Computed values

Task: estimate the HISS result for a (101)-oriented surface of V₃Rh₂ (space group I4/mmm, No. 139) (t_film = 8.6 Å).
Answer: average DOS within approximately ±0.2 eV of the Fermi level 0.466 states/eV per atom

Task: estimate the BLYP result for rock salt PuSb.
Answer: net magnetic moment μ 2.50 μB/atom
In experiments on it, the saturation moment per atom is 0.335 μB (magnetization along the easy [100] axis).

Task: estimate the HSE06 hybrid DFT result for a (100)-oriented surface of PbCdSnTe₃ (space group Imm2, No. 44) (t_film = 4.4 Å) (remark: doubtful: it includes the strain energy of another functional's geometry).
Answer: surface energy 0.14 J/m²

Q: What does HSE06 hybrid DFT give for EuFeO3 (space group Pnma) (remark: not the ground state)?
A: The net magnetic moment μ is 2.20 μB/atom.
Experiment gives it a saturation moment per atom of 0.008 μB (orthoferrite, in a saturating field, weak ferromagnetic moment of canted antiferromagnet).

Q: What does r2SCAN+D3(BJ) give for an As atom occupying an O lattice site (site 2 of 2) in LiC₂HO₂ (space group P1̄, No. 2) (1 in every 16 substituted) (remark: doubtful: the cell isn't fully relaxed)?
A: The total magnetic moment per cell is 1 μ_B and the largest local magnetic moment (spin contribution) is 0.245 μ_B.

Q: What does r2SCAN meta-GGA give for a neutral native O interstitial in calcite-type NiCO₃ (40-atom host supercell) (remark: not the ground state)?
A: The maximum atomic displacement in the host lattice is 0.711 Å.

Q: What does r2SCAN meta-GGA give for an Al atom occupying a Ge lattice site (next to 1 Ge and 3 Sn) in Sn₂Ge₃C (space group Cm, No. 8) (1 in every 18 substituted)?
A: The average DOS within approximately ±0.4 eV of the Fermi level is 0.090 states/eV per atom.

Task: estimate the HSE06 hybrid DFT result for SnGe13 (space group Imm2).
Answer: average DOS within approximately ±0.4 eV of the Fermi level 0.011 states/eV per atom